DFT results

| Crystal | Space group | Case | Functional | Remark | Result | observed |
|---|---|---|---|---|---|---|
| Co3AuAl4 | P3m1 | - | HSE06 | - | average DOS within approximately ±0.2 eV of the Fermi level 0.247 states/eV per atom; spin polarization near EF 33.38 %; largest atomic spin magnetic moment 2.025 μ_B | - |
| TiTa2NiSi4 | Pmm2 | at 3 GPa | BEEF-vdW | - | average DOS within approximately ±0.2 eV of the Fermi level 0.659 states/eV per atom | - |
| HfSe3 | #63 | - | rev-vdW-DF2 | - | average DOS within approximately ±0.2 eV of the Fermi level 0.137 states/eV per atom | - |
| IrTi4Al5 | #123 | - | r²SCAN | - | average DOS within approximately ±0.2 eV of the Fermi level 0.746 states/eV per atom; modulus of rigidity (Hill average) 83.28 GPa; VRH-averaged elastic modulus E 207.0 GPa; c11 252.2 GPa; c12 63.98 GPa; c13 101.0 GPa | - |
| CaScSb2 | #139 | under biaxial strain of +1.2% in the (001) plane | LDA | - | average DOS within approximately ±0.2 eV of the Fermi level 0.721 states/eV per atom; E(ε) − E(0) 1.891 meV atom⁻¹; average in-plane stress (tensile positive) 1.123 GPa | - |
| MnCo3 | P63/mmc | +2% biaxial strain in the (0001) plane | BLYP+SOC | doubtful | average DOS within approximately ±0.2 eV of the Fermi level 1.274 states/eV per atom; largest atomic spin magnetic moment 1.995 μ_B; maximum absolute site-resolved orbital moment m_orb 0.030 μ_B | unstrained Co0.75Mn0.25 (alloy, Fm-3m): ordered moment = 0.6 μB (for Co, average moment) |
| Co4Al3Si | #123 | under 5 GPa pressure | LDA | - | average DOS within approximately ±0.2 eV of the Fermi level 0.697 states/eV per atom; spin polarization near EF 1.32 %; largest atomic spin magnetic moment 0.098 μ_B | - |
| MnB4 | #58 | uniaxial [100] strain of +2.25%, laterally clamped | r²SCAN | - | average DOS within approximately ±0.2 eV of the Fermi level 0.118 states/eV per atom; spin polarization near EF -19.67 %; largest atomic spin magnetic moment 0.710 μ_B; E(ε) − E(0) 5.873 meV atom⁻¹; uniaxial stress (+ tensile, − compressive) 11.67 GPa | - |
| Co2NiAg3 | #156 | - | TPSS | - | average DOS within approximately ±0.2 eV of the Fermi level 0.874 states/eV per atom; spin polarization near EF -65.85 %; largest atomic spin magnetic moment 1.891 μ_B | - |
| Eu2NiCuAs2 | #187 | - | PBEsol | - | average DOS within approximately ±0.2 eV of the Fermi level 2.290 states/eV per atom; spin polarization near EF 92.95 %; largest atomic spin magnetic moment 6.680 μ_B | - |
| Hf4C3N | #65 | - | rSCAN | - | average DOS within approximately ±0.2 eV of the Fermi level 0.147 states/eV per atom | - |
| YSe2 | #129 | - | PBEsol+SOC | - | average DOS within approximately ±0.2 eV of the Fermi level 0.162 states/eV per atom | - |
| Hf4FeCuP2 | #6 | - | HSE06 | - | average DOS within approximately ±0.2 eV of the Fermi level 0.377 states/eV per atom | - |
| Ni5GaP | #123 | - | HSE12s+SOC | - | average DOS within approximately ±0.2 eV of the Fermi level 0.101 states/eV per atom | - |
| ordered Ta0.5Nb0.5Pd3 | #187 | under biaxial strain of -1% in the (11-20) plane | HSE06 | - | average DOS within approximately ±0.2 eV of the Fermi level 0.385 states/eV per atom | - |
| Ba2Co3O5 | #71 | - | r²SCAN | - | average DOS within approximately ±0.2 eV of the Fermi level 0.134 states/eV per atom; spin polarization near EF -53.28 %; largest atomic spin magnetic moment 2.583 μ_B | - |
| MnAu6Ag2 | C2/m | - | MGGAC | - | average DOS within approximately ±0.2 eV of the Fermi level 0.272 states/eV per atom; spin polarization near EF 2.26 %; largest atomic spin magnetic moment 4.294 μ_B | - |
| 1T-HfTe2 | #164 | +0.8% uniaxial deformation along [11-20] | HSE06+D3(BJ) | - | average DOS within approximately ±0.2 eV of the Fermi level 0.074 states/eV per atom | - |
| Ga2S2Te | #166 | under biaxial strain of -2% in the (0001) plane | TM | - | average DOS within approximately ±0.2 eV of the Fermi level 0.234 states/eV per atom | - |
| Pd3SeS5 | #146 | +2% biaxial (0001) strain at constant perpendicular cell length | v2-sregTM | - | average DOS within approximately ±0.2 eV of the Fermi level 0.319 states/eV per atom | - |
| Nb5Ni | #65 | +1% uniaxial deformation along [001] | r²SCAN | - | average DOS within approximately ±0.2 eV of the Fermi level 0.960 states/eV per atom; E(ε) − E(0) 0.862 meV atom⁻¹; uniaxial stress (+ tensile, − compressive) 1.744 GPa | - |
| SnSi8C | #160 | - | LDA | doubtful | average DOS within approximately ±0.2 eV of the Fermi level 0.122 states/eV per atom | - |
| BiSbTe3 | R3m | - | r²SCAN | - | average DOS within approximately ±0.2 eV of the Fermi level 0.071 states/eV per atom | - |
| Pd2ZrPb3 | #42 | - | HSEsol | - | average DOS within approximately ±0.2 eV of the Fermi level 0.380 states/eV per atom | - |